| compound | space group | method | result | experiment |
|---|---|---|---|---|
| tetragonal sodium trisilicate | P-42_1m | r²SCAN | formation energy -2.8 eV atom⁻¹ | - |
| hexagonal gadolinia | P6_3mc | HSE | calculated E_g^dir 5.28 eV | Gd2O3 (C2/m): optical gap = 5.1 eV (roughly, at an unstated temperature, by electron energy-loss spectroscopy, on a thinned polycrystal) |
| hexagonal KPb4(AsO4)3 | P6_3 | r2SCAN+rVV10 | modulus of elasticity in shear 28 GPa; Young's modulus E 70 GPa | - |
| triclinic IrNb3Mo2Te8 | P1 | r2SCAN+rVV10 | formation energy -0.4 eV atom⁻¹ | - |